Simulation summary

| compound | space group | case | theory | remark | result | observed |
|---|---|---|---|---|---|---|
| trigonal Cs₂LiAlH₆ | P-3m1 | - | r²SCAN | - | average volume per atom 16.2 Å³ per atom | - |
| Ca2Cu4Se3S | Cm | - | GGA-PBEsol | - | ΔE_f -0.87 eV atom⁻¹ | - |
| rhombohedral gallium sesquioxide | R-3 | - | B1WC | - | calculated bandgap energy 4.33 eV | Ga2O3 (beta, monoclinic, C2/m): band gap = 4.85 eV |
| tetragonal BNT | P4mm | - | r²SCAN | doubtful: two programs disagree under PBEsol | static relative permittivity 28.7 | Bi0.5Na0.5TiO3 (alloy, perovskite, rhombohedral, R3c): static permittivity = 705 (ceramic, 298 K, at 100 kHz, 95% dense, LCR meter) |
| wolframite-type magnesium molybdate | - | - | rVV10 | - | ΔE_f -2.50 eV atom⁻¹ | MgMoO4 (C2/m): formation enthalpy = -329.9 kcal/mol (298 K) |
| Ti3CoPt2Ge3 | R32 | - | GGA-PBEsol | - | average volume per atom 14.4 Å³ per atom | - |
| rhombohedral LiLu₂NbO₆ | R3 | - | MACE-MPA-0 (machine-learned potential) | - | average volume per atom 13.0 Å³ per atom | - |
| InAl6P6As | R3m | on the lattice of GaAl6P6As | HSE | - | lowest ω_opt(Γ) (< 0 if imaginary) 43.14 cm-1 | - |
| monoclinic SbGaTe₃ | P2₁/m | - | HSE06+D3(BJ) | - | calculated bandgap energy 0.73 eV | - |
| tetragonal ordered PbSe₀.₅Te₀.₅ | P4/nmm | - | HISS | - | average volume per atom 31.8 Å³ per atom | - |
| monoclinic MgAgSe₂O₆ | C2/m | +2.4% [100] uniaxial strain, lateral dimensions fixed | SevenNet-l3i5 (machine-learned potential) | without LO-TO splitting | highest phonon wavenumber at q = 0 (without LO–TO splitting) 846 cm-1 | - |
| tetragonal ordered Cs₀.₅Rb₀.₅MgP | P4mm | - | HSE | - | calculated bandgap energy 2.25 eV | - |
| monoclinic Li₂CdSiSe₂STe | Cm | (001) biaxial strain, ε = +0.8% | GGA-PBEsol | - | lowest ω_opt(Γ) (< 0 if imaginary) 50.03 cm-1; average high-frequency dielectric constant 6.229; n_∞ (orientational average) 2.496 | - |
| orthorhombic InGa₂Al₃Sb₆ | Pmm2 | - | LDA | - | ΔE_f -0.16 eV atom⁻¹ | - |
| CaNi2Si | P63/mmc | - | SCAN | - | ΔE_f -0.55 eV atom⁻¹ | - |
| orthorhombic MoRhCu | Imm2 | - | GGA-PBEsol | - | average volume per atom 13.4 Å³ per atom | - |
| monoclinic WSeTe | Pm | - | HSE06+D3(BJ) | - | calculated bandgap energy 1.21 eV | - |
| tetragonal Cu₂ScAlSe₄ | I-42m | (001) biaxial strain, ε = +0.5% | GGA-PBEsol | doubtful | static relative permittivity 11.3 | - |
| hexagonal YSH | P6₃/mmc | - | LDA | - | ΔE_f -1.77 eV atom⁻¹ | - |
| tetragonal ordered TaSi₁.₅Ge₀.₅C₂ | I-4m2 | (110) biaxial strain, ε = -4.5% | MS-PBEl | - | mean density of states in a window of roughly ±0.2 eV centred on E_F 0.523 states/eV per atom; average in-plane stress (tensile positive) -9.930 GPa | - |
| tetragonal NbFePt₂ | P4/mmm | lattice parameters set to NbZnPt₂ values | r²SCAN | without LO-TO splitting | highest phonon wavenumber at q = 0 (without LO–TO splitting) 166 cm-1 | - |
| CsBaF3 | R3c | - | TASK | - | effective mass of electrons 0.52 m_e | - |
| LiNbO3-type magnesium titanium trioxide | - | - | PET-OMAD-S+D3(BJ) (machine-learned potential) | - | Voigt–Reuss–Hill shear modulus 84.67 GPa; Hill Young's modulus E_H 219.4 GPa; C11 322.3 GPa; C12 139.2 GPa; C13 106.8 GPa; C33 272.3 GPa | - |
| trigonal bismuth thioiodide | P3m1 | - | HSE06+D3 | - | calculated density 6.101 g cm⁻³; average nearest-neighbor distance 2.892 Å; lattice parameter a 4.140 Å; lattice constant c 6.746 Å; average distance from the Bi site to its 3 nearest neighbors 2.732 Å | BiSI (paraelectric phase I, Pnma): density = 6.6 g/cm³ |
| corundum V2O3 | R-3c | -1% biaxial strain in the (11-20) plane | PET-OMat-S (machine-learned potential) | doubtful: it relaxed to a cell whose proportions differ from the given one's by over 8% | lowest ω_opt(Γ) (< 0 if imaginary) 210.6 cm-1 | - |
| AlAu | Cm | - | r²SCAN | - | average distance from the Au site to its 12 nearest neighbors 2.894 Å | - |
| orthorhombic Hf₄Nb₄InSn | Cmmm | - | GGA-PBEsol | - | compression modulus 135 GPa | - |
| rhombohedral Ba₃As₂O₈ | R-3m | - | LDA | - | calculated bandgap energy 4.28 eV | - |
| monoclinic InAu₂Bi | Pm | external pressure of 4 GPa | LDA | - | mean density of states in a window of roughly ±0.2 eV centred on E_F 0.381 states/eV per atom; average Fermi velocity 9.633 10⁵ m/s | - |
| tetragonal Pb₄CdTe₅ | I4/m | - | GFN1-xTB (tight binding) | without LO-TO splitting | highest phonon wavenumber at q = 0 (without LO–TO splitting) 148 cm-1 | - |
| rhombohedral ordered Mg₀.₂₅Zn₀.₇₅S₀.₅Te₀.₅ | R3m | - | PET-OMAD-S (machine-learned potential) | - | Voigt–Reuss–Hill shear modulus 19.74 GPa; Hill Young's modulus E_H 52.67 GPa; C11 85.00 GPa; C12 35.87 GPa; C13 32.11 GPa; C33 107.2 GPa | - |
| tetradymite-type Sb2SeTe2 | R-3m | - | HSE06+D3(BJ) | doubtful: the gap is so narrow that the bands may be crossed or inverted | calculated minimum direct band gap 0.057 eV | band gap = 0.34 eV (296 K, optical transmission) |